Computed values

| Compound | Space group | Case | expt. | Method | Remark | Result |
|---|---|---|---|---|---|---|
| CCuIrY2 | P4/mmm | - | - | PBEsol | - | basal-plane ρλ 20.66 10⁻¹⁶ Ω m²; (ρλ)_c 17.05 10⁻¹⁶ Ω m²; Poisson's ratio (Voigt–Reuss–Hill average) 0.285; vL (polycrystal) 5.104 km/s; transverse elastic wave velocity in the polycrystal 2.800 km/s; Debye temperature from elastic wave velocities 353.0 K |
| Ga3I4InTe4 | P1 | - | - | rVV10 | - | electron band mass 0.31 m0 |
| hexagonal LiO | P63/mmc | -0.5% uniaxial strain along [11-20] | unstrained LiO (P63/mmc): optical gap 3.0 eV (powder, 295 K, UV/Vis diffuse reflectance) | mBJ | - | calculated Eg (direct) 4.800 eV |
| IrRuW2 | I4/mmm | - | - | HSE12s | - | calculated band gap Eg 0.00 eV |
| Al2In3P2Sb3 | R3m | +3% uniaxial strain along [1-100], other dimensions held | - | PBEsol | - | strain energy Es 6.606 meV per atom; uniaxial stress (tension positive) 2.428 GPa |
| Ca2CdSe3 | Immm | - | - | LDA | - | formation enthalpy -1.29 eV per atom |
| Ag2F5OP | Imm2 | - | - | r2SCAN+D3(BJ) | - | electron band mass 0.58 m0 |
| Ru2GeGa | P4/mmm | - | - | PET-OMat-S (machine-learned potential) | - | volume 13.9 Å3/atom |
| L12 Ni3Sn | Pm-3m | - | Ni3Sn (P63/mmc): resistivity 6.5 μΩ cm (single crystal, 300 K, resistivity with current along c) | r2SCAN | doubtful | bulk resistivity at room temperature 36.2 μΩ·cm |
| Cd2SnSiAs4 | I-42m | +2.4% uniaxial strain along [100] | - | PBEsol | - | volume 25.9 Å3/atom |
| Al3AuCaGe2La2 | Amm2 | - | - | r2SCAN | - | formation enthalpy -0.72 eV per atom |
| BaCu2Mg2 | I4/mmm | - | - | HSE06 | - | bulk modulus 35 GPa |
| BiCa2Cd2P2SbSr2 | Cm | - | - | PET-OMAD-S (machine-learned potential) | - | volume 27.7 Å3/atom |
| Sr3CaCl8 | Pm-3m | - | - | PBEsol | - | hole effective mass (harmonic mean over directions) 0.982 m0; modulus of rigidity (Hill average) 14.20 GPa; Young's modulus (Voigt–Reuss–Hill average) 38.03 GPa; highest Γ-point phonon frequency of the simulation cell 214.8 cm^-1; mixing enthalpy with respect to Fm-3m SrCl2 and Fm-3m CaCl2 4.862 meV per atom; Poisson's ratio (Voigt–Reuss–Hill average) 0.340 |
| CdCu2O2PbTe2 | Fmm2 | at 2 GPa | - | HSE06 | - | calculated band gap Eg 0.00 eV |
| As4GeHg2Si | I-4 | -1% uniaxial strain along [001] | - | PBEsol | - | volume 24.4 Å3/atom |